{"formula": "BiO₁₂P₃Pb₃", "sg": "Cc, monoclinic", "xc": "GGA-PBE", "cell volume per atom [Å³ per atom]": 16}
{"formula": "CrK₂O₄", "sg": "Pnma, orthorhombic", "xc": "optB88-vdW", "cell volume per atom [Å³ per atom]": 16, "expt.": "volume 16.84 Å³/atom (diffraction)"}
{"formula": "cubic Laves phase LaPt₂", "xc": "vdW-DF-cx", "cell volume per atom [Å³ per atom]": 19, "expt.": "volume 19.43 Å³/atom (diffraction)"}
{"formula": "Fe₄O₅", "sg": "Cmcm, orthorhombic", "xc": "r2SCAN+rVV10", "E_coh [eV per atom]": 5.32}